Simulation summary

compound	symmetry	case	functional	remark	result	expt.
FeVN2	R-3m	-	DFT-PBE	-	density 6.732 g/cm³; mean distance to the nearest neighbour 2.018 Å; lattice constant a 2.952 Å; lattice constant c 13.22 Å; mean distance from the Fe site to its 6 nearest neighbours 2.007 Å	-
RhCoAl2	P4/mmm	-	RPBE	-	volume 12.9 Å³ per atom	-
MnFe2Si	Fm-3m	+1% uniaxial deformation along [111]	DFT-PBE	-	net moment 0.75 μB per atom	unstrained MnFe2Si (Fm-3m): saturation moment per atom = 0.525 μB (magnetization)
Sn2SeTe	R-3m	-	DFT-PBEsol	-	volume 28.6 Å³ per atom	-
hexagonal ZnTe	P63mc	-	RPBE	-	energy of formation -0.50 eV per atom	ZnTe (F-43m): formation enthalpy = -28.1 kcal/mol (298 K)
cubic SrTiO3	Pm-3m	-	MACE-MPA-0 (machine-learned potential)	without LO-TO splitting	top optical phonon 501 cm⁻¹	highest zone-centre phonon = 546 cm⁻¹ (cubic perovskite, earlier experimental reports)
Li3Ni3AgO8	R-3m	-	DFT-PBEsol	-	net moment 0.18 μB per atom	-
MnCoSeTe	-	ultrathin sheet	revPBE	doubtful	theoretical band gap 0.00 eV	-
Cs4CrPtF12	R-3m	-	DFT-PBEsol	doubtful: it includes the strain energy of another functional's geometry	energy of formation -2.49 eV per atom	-
MoAg	Cmmm	+1.2% biaxial strain parallel to (010)	PW91	doubtful: it relaxed to a cell whose proportions differ from the given one's by over 8%	volume 16.6 Å³ per atom	-
TlInN2	P3m1	+2% biaxial strain parallel to (10-10)	PBE0	doubtful: the step to a band edge, which was taken from another method's bands, may not hold here	theoretical band gap 0.83 eV	-
GeGa2Te4	R-3m	+3% uniaxial deformation along [0001]	rev-vdW-DF2	-	volume 27.6 Å³ per atom	-
AgBS2	I-42d	-	PBE0@PBE	-	theoretical band gap 3.80 eV	-
CuSe	P4/nmm	+0.8% biaxial strain parallel to (001)	DFT (LDA)	-	lowest optical phonon at the zone centre (negative if imaginary) 103.6 cm⁻¹	-
CuZn2O3	P63mc	-	DFT-PBEsol	doubtful: it includes the strain energy of another functional's geometry	energy of formation -1.08 eV per atom	-
Bi2TaSbO8	Cm	+1.5% biaxial strain in the (010) plane	DFT-PBEsol	-	volume 13.9 Å³ per atom	-
TaWS4	P-3m1	+2.4% biaxial strain in the (0001) plane, other dimensions held	PBE+D3(BJ)	-	mean distance to the nearest neighbour 2.454 Å; shortest distance from S to its first shell of neighbours 2.441 Å; longest distance from S to its first shell of neighbours 2.471 Å	-
VPO3	R3m	-	CHGNet 0.3.0 (machine-learned potential)	not the ground state; doubtful: it relaxed to a cell whose proportions differ from the given one's by over 8%	volume 14.1 Å³ per atom	-
LaYO3	P3m1	-	HSE03	-	theoretical band gap 5.35 eV	-
InGaZnO4	R3m	-	DFT-PBE	-	theoretical band gap 1.35 eV	InGaZnO4 (R-3m): band gap = 3.27 eV (powder, optical gap)
ordered CuIn0.5Ga0.5O2	P-6m2	+1.5% uniaxial deformation along [0001], cell otherwise fixed	PBE0	-	theoretical band gap 2.27 eV	-
ordered Ba0.5Ca0.5F2	R-3m	-	DFT-PBE	-	theoretical smallest direct gap 6.527 eV	-
VGe3	Pm-3n	-	DFT-PBEsol	-	energy of formation 0.14 eV per atom	-
Cu2MgSiO4	P-3m1	pressurized to 9 GPa	DFT-PBEsol	doubtful	density of states within about 0.2 eV of the Fermi level 0.259 states/eV per atom	-
K3MoBr6	Fm-3m	in the K3MoCl6 lattice	DFT-PBE	-	net moment 0.30 μB per atom	-
ordered Ga0.6Al0.4P0.6As0.4	R3m	-	DFT-PBEsol	-	lattice constant a 3.916 Å; lattice constant c 47.94 Å; density 3.958 g/cm³; mean distance to the nearest neighbour 2.383 Å; shortest distance from Al to its first shell of neighbours 2.367 Å; longest distance from Al to its first shell of neighbours 2.422 Å	-
CsInS2	I-42d	-	PET-OMAD-S (machine-learned potential)	-	bulk modulus 25 GPa	-
CsNaPdI2Br4	I-4m2	-	WC	doubtful: it includes the strain energy of another functional's geometry	energy of formation -1.22 eV per atom	-
MgZnNBr	R3m	at 1 GPa	DFT (LDA)	-	theoretical band gap 1.24 eV	-
BAlN2	P3m1	-	RPBE	-	energy relative to the Cm structure 35.32 meV/atom	-
Li3SiC2	Imm2	-	PET-MAD-S 1.6 (machine-learned potential)	-	lowest optical phonon at the zone centre (negative if imaginary) 61.09 cm⁻¹	-
Cs2TlBiCl6	Fm-3m	-	DFT-PBEsol	-	hole mass (harmonic mean over directions) 0.180 m_e	-